* AuGa2, (111) slab, ~14 Å thick, outermost Ga replaced by Sb: PBEsol mean nearest-neighbor separation 2.646 Å, thickness excluding van der Waals radii 12.84 Å, nearest-neighbor distance between a substituted site and the rest of the film 2.764 Å
* CoAl in R-3m, (10-10) surface, 4.6 Å film: r²SCAN (remark: doubtful: it includes the strain energy of another functional's geometry) surface energy 1.58 J/m^2
* AgInTe2 in R-3m, Zn substituting for In, 1 in 7: LDA density of states within about 0.4 eV of the Fermi energy 0.497 states/eV per atom
* zinc-blende AlP in F-43m, neutral P-on-Al antisite, 32-atom cell: LDA average outward displacement of the defect's nearest neighbors 0.021 Å, largest displacement magnitude among host-lattice atoms 0.021 Å
* Ge3Si3N8 in Pm, neutral N vacancy (site 2 of 8), 28-atom cell: PBEsol (remark: doubtful: the moment doesn't fit the electron count, so bands are partly filled on this k-mesh) net spin magnetic moment per cell 0.875 Bohr magnetons, maximum spin magnetic moment on a single atom 0.146 Bohr magnetons
* (100) RuPb2 surface in P42/mnm, 6.7 Å thick film: r2SCAN+SOC electron work function 3.99 eV
* anti-NiAs-type NbN, O_{N} center, 1 out of 18: PBEsol a-axis lattice constant 2.956 Å, lattice parameter c 5.523 Å, average bond length at the dopant site (6 nearest neighbors) 2.229 Å, change in cell volume per atom 0.239 %
* NbWS2Se2 in Cm, nanosheet, 1L: PBE+D3(BJ) electron work function 5.61 eV
* (11-20) NaYS2 surface in R-3m, 3.9 Å thick film: HSE06@PBE calculated bandgap 4.15 eV [experimental value: NaYS2 (R-3m): optical gap 4.01 eV (at room temperature, from photoluminescence excitation spectra, on an Eu-doped single crystal)]
* (11-20) ordered Ta0.5Nb0.5N surface in P-6m2, 5.9 Å thick film: r²SCAN density of states within about 0.2 eV of the Fermi energy 0.585 states/eV per atom
* WB in C2/c, V_{W}^0 center, supercell size: 32 atoms, chemical potential limit: W-rich: r²SCAN defect formation enthalpy ΔHf 1.42 eV
* (110) double perovskite Cs2AgInF6 surface in Fm-3m, 6.4 Å thick film: PBEsol surface energy 0.29 J/m^2
* VFe2Al in Fm-3m, (110) surface, 8.0 Å film: RPBE (remark: doubtful: it includes the strain energy of another functional's geometry) surface energy 2.80 J/m^2
* (001) TaNb2C3 surface in Immm, 4.8 Å thick film: PBE density of states within about 0.2 eV of the Fermi energy 0.644 states/eV per atom
* Ga2AlSb3 in P1, Ge_{Ga} center (site 2 of 4), 1 out of 8: SevenNet-l3i5 (machine-learned potential) substitutional energy 0.71 eV
* MoSeTe in R3m, nanosheet, thickness of 3 layers: LDA (remark: doubtful) electron affinity χ 5.46 eV